Pd1 Se1 Te1 in P3m1 was studied in PET-OMat-S (machine-learned potential), where its V/N equals 22.8 A^3/atom.
Co1 Ir1 in P6_3/mmc was studied in GGA-PBE (remark: not the ground state), where its V/N equals 12.9 A^3/atom.
Within LDA, Cu1 O2 Sn1 in P4mm is found to have a V/N of 13.6 A^3/atom.
InGa3AsPSb2 in Cm was studied in GGA-PBEsol, where its V/N equals 26.2 A^3/atom.
HfTiN in Pmn21 was studied in PET-MAD-S 1.6 (machine-learned potential), where its V/N equals 13.8 A^3/atom.
Within PET-OMAD-S (machine-learned potential), SnPbSi2Ge4 in Fmm2 is found to have a V/N of 25.4 A^3/atom.
Au2 Cl3 I3 Rb2 in P1 was studied in PET-OMat-S+D3(BJ) (machine-learned potential), where its V/N equals 34.8 A^3/atom.
Ge1 Se1 Sn1 Te1 in R3m was studied in GGA-PBEsol, where its V/N equals 26.4 A^3/atom.
B4 Ti1 Zr1 in Immm was studied in GGA-PBE, where its V/N equals 9.5 A^3/atom.
Within GGA-PBE, Ge2 Si1 Sn1 in P-4m2 is found to have a V/N of 25.7 A^3/atom.
Within MACE-MPA-0 (machine-learned potential), B1 Co2 P1 W2 in Pmn2_1 is found to have a V/N of 11.1 A^3/atom.
Ge1 O8 Sn3 in I-42m was studied in rigid-ion Morse (force field), where its V/N equals 11.2 A^3/atom.
Within CHGNet 0.3.0 (machine-learned potential), tetragonal barium titanium oxide in P4mm is found to have a V/N of 13.4 A^3/atom. Experiment gives it a volume of 12.86 Å³/atom (diffraction).
Si4 Ti1 V1 in Amm2 was studied in PET-OMat-S (machine-learned potential), where its V/N equals 13.7 A^3/atom.
As2Se3 (arsenic(III) selenide) in P2_1/c was studied in PBE+D3(BJ), where its V/N equals 23.9 A^3/atom. Measurements on it find a volume of 25.62 Å³/atom (diffraction).
Within RPBE, hexagonal-diamond germanium in P6_3/mmc is found to have a V/N of 24.8 A^3/atom. As measured, Ge (Fd-3m) has a volume of 22.63 Å³/atom (298 K, diffraction).
Within WC, L12 AgAu3 is found to have a V/N of 17.0 A^3/atom.
Within PET-OMAD-S (machine-learned potential), Nb1 Si4 Ti2 W1 in Pmm2 is found to have a V/N of 14.8 A^3/atom.
Within PBE+D3(BJ), S1 Sb1 Sc1 Te2 in R3m is found to have a V/N of 26.5 A^3/atom.
ZrTi3O8 in Cm was studied in GGA-PBEsol, where its V/N equals 12.1 A^3/atom.
Cd1 O6 Zn5 in P3m1 was studied in r²SCAN, where its V/N equals 12.5 A^3/atom.
Au1 Br3 Rb1 in C2/m was studied in GGA-PBEsol, where its V/N equals 32.4 A^3/atom. Experiment gives Au1 Br3 Rb1 (C2/m) a volume of 33.93 Å³/atom (diffraction).
Al5 As3 Ga1 P3 in Cm was studied in PET-MAD-S 1.6 (machine-learned potential), where its V/N equals 21.7 A^3/atom.
Within MACE-MPA-0 (machine-learned potential), Bi2 Ca1 O6 in Pmn2_1 is found to have a V/N of 15.1 A^3/atom.